Calculated properties

Compound  Space group  Case  Method  Remark  Result  measured
Cs4AuHCl2  P2/m  +1.5% uniaxial strain along [010]  HSE06 hybrid DFT  -  calculated direct gap E<sub>g</sub>,dir 3.338 eV; strain energy E<sub>s</sub> 0.349 meV per atom; uniaxial normal stress (compression negative) 0.170 GPa  -
PbCd<sub>3</sub>Se<sub>2</sub>Te<sub>2</sub>  Amm2  -  r2SCAN meta-GGA  -  calculated direct gap E<sub>g</sub>,dir 1.635 eV  -
Ag2CdSnS2Se2  Fmm2  -  HLE17  -  calculated direct gap E<sub>g</sub>,dir 0.711 eV  -
α-PbBiVO<sub>5</sub>  -  ε = -1.5% along [001], all other strain components zero  HSE06 hybrid DFT  -  calculated direct gap E<sub>g</sub>,dir 4.042 eV  -
Pb4Se2STe  Cm  +2% uniaxial strain along [001]  HISS+SOC  doubtful: the k-points may have missed a band edge, or a crossing of bands  calculated direct gap E<sub>g</sub>,dir 0.798 eV  -
Cs<sub>2</sub>KRbAu<sub>2</sub>P<sub>2</sub>  Pm  4 GPa  evGW@r²SCAN  -  calculated direct gap E<sub>g</sub>,dir 1.675 eV  -
K5AuI4  C2/m  -  DFT (PBEsol)  -  calculated direct gap E<sub>g</sub>,dir 3.433 eV  -
AlB7N8  P3m1  +0.5% biaxial strain in the (0001) plane  GFN1-xTB (tight binding)  -  calculated direct gap E<sub>g</sub>,dir 0.828 eV  -
BaSrMgP<sub>2</sub>  Cmc2<sub>1</sub>  -  HSE06 hybrid DFT  -  calculated direct gap E<sub>g</sub>,dir 1.884 eV  -
MgZn<sub>4</sub>S<sub>4</sub>Te  R3m  with the lattice vectors of CdZn<sub>4</sub>S<sub>4</sub>Te  DFT (PBEsol)  -  calculated direct gap E<sub>g</sub>,dir 0.182 eV  -
PbBrI  R-3m  3 GPa  TASK  -  calculated direct gap E<sub>g</sub>,dir 3.232 eV  -
Cu<sub>2</sub>GaScTe<sub>4</sub>  I-4  -  evGW@r²SCAN  -  calculated direct gap E<sub>g</sub>,dir 1.886 eV  -
HfPt<sub>2</sub>Se<sub>5</sub>Te  P3m1  (0001) plane strained biaxially by -2.4%, remaining dimensions unchanged  HISS  -  calculated direct gap E<sub>g</sub>,dir 1.496 eV  -
Al<sub>2</sub>SSe<sub>2</sub>  Cm  with the lattice vectors of Ga<sub>2</sub>SSe<sub>2</sub>  DFT-LDA  -  calculated direct gap E<sub>g</sub>,dir 1.045 eV  -
KAuCl2  R-3m  -  DD-RSH-CAM  -  calculated direct gap E<sub>g</sub>,dir 7.914 eV  -
HgAt<sub>2</sub>  P4<sub>2</sub>/nmc  -  DFT (PBEsol)  -  calculated direct gap E<sub>g</sub>,dir 0.367 eV  -
Pb<sub>2</sub>MgSnTe<sub>4</sub>  R3m  -1% equibiaxial strain in (11-20)  DFT (PBEsol)  -  calculated direct gap E<sub>g</sub>,dir 0.424 eV  -
HfSnO<sub>4</sub>  C2/c  -  HLE17  -  calculated direct gap E<sub>g</sub>,dir 3.797 eV  -
CdMgAsO<sub>4</sub>F  C2/c  -  B1WC  -  calculated direct gap E<sub>g</sub>,dir 4.121 eV  -
Ba<sub>2</sub>ZnF<sub>6</sub>  P-3m1  +0.75% [0001] uniaxial strain  N12  -  calculated direct gap E<sub>g</sub>,dir 6.493 eV  -
TiO<sub>2</sub>-II  Pbcn  -0.5% equibiaxial strain in (001)  MVS  -  calculated direct gap E<sub>g</sub>,dir 3.145 eV  unstrained TiO2 (anatase, I41/amd): smallest direct gap = 3.5 eV
CsNbO<sub>3</sub>  P4mm  with the lattice vectors of TlNbO<sub>3</sub>  HSE06 hybrid DFT  -  calculated direct gap E<sub>g</sub>,dir 4.152 eV  -
KAlSi  P6<sub>3</sub>/mmc  -  revPBE0  -  calculated direct gap E<sub>g</sub>,dir 1.993 eV  -
YVO<sub>4</sub>  I4<sub>1</sub>/amd  -  HSE06 hybrid DFT  -  calculated direct gap E<sub>g</sub>,dir 4.463 eV  band gap = 3.5 eV (host of activated phosphor)
NaLi<sub>2</sub>Sb  R3m  with the lattice vectors of NaLi<sub>2</sub>As  HSE06 hybrid DFT  -  calculated direct gap E<sub>g</sub>,dir 0.718 eV  -
YAgSSe  R-3m  -  DFT-LDA  -  calculated direct gap E<sub>g</sub>,dir 1.411 eV  -
MgZnO<sub>2</sub>  R3m  -1.5% equibiaxial strain in (0001)  PBEsol+U  -  calculated direct gap E<sub>g</sub>,dir 2.177 eV  MgZnO2 (alloy, P63mc): band gap = 4.5 eV (film)
Cs6H4IBr  C2/m  -  DD-r²SCANH  -  calculated direct gap E<sub>g</sub>,dir 5.266 eV  -
In3Al2AsSb4  R3m  at 4.5 GPa  HSE06 hybrid DFT  -  calculated direct gap E<sub>g</sub>,dir 0.563 eV  -
KHgInBr<sub>6</sub>  P312  -  HSE06 hybrid DFT  -  calculated direct gap E<sub>g</sub>,dir 3.313 eV  -
Ag2InGaF6  C2/m  -  HSE06 hybrid DFT  -  calculated direct gap E<sub>g</sub>,dir 2.488 eV; hole effective mass (harmonic mean over directions) 2.487 m_e  -
rhombohedral HgSc4As4Se  No. 160  under uniaxial strain of -1.5% in the [11-20] direction  revPBE0+SOC  -  calculated direct gap E<sub>g</sub>,dir 2.808 eV  -